At the PET-OMat-S (machine-learned potential) level, orthorhombic SnAsGe2 (No. 25) shows a formation energy per atom of 0.20 eV atom⁻¹.

According to HSE06@PBE, GeSi7C8 (P3m1) has a computed minimum direct band gap of 4.388 eV.

According to PBEsol, orthorhombic PbGe7 (No. 25) (+4.5% shear strain between [100] and [010]) has an average DOS within approximately ±0.2 eV of the Fermi level of 0.085 states/eV per atom, a strain energy E_s of 4.015 meV/atom and a shear stress τ of 1.147 GPa.

At the SevenNet-0+D3(BJ) (machine-learned potential) level, trigonal Mg4S2SeTe (No. 156) shows a formation energy per atom of -1.23 eV atom⁻¹.

At the PET-OMAD-S (machine-learned potential) level, zinc-blende BeSe (F-43m) shows a V/N of 16.9 Å³/atom.

At the r²SCAN level, MnFeNiO4 (Imma) shows a max. atomic spin moment m_s of 3.910 μ_B.

According to revPBE+D3(BJ), In2SeS (P-6m2) has a formation energy per atom of -0.55 eV atom⁻¹.

At the r2SCAN0 level, tetragonal AgI (No. 129) (+1.5% biaxial strain in the (001) plane) shows a computed minimum direct band gap of 3.213 eV. When unstrained AgI (P63mc) is measured, the band gap is 2.8 eV.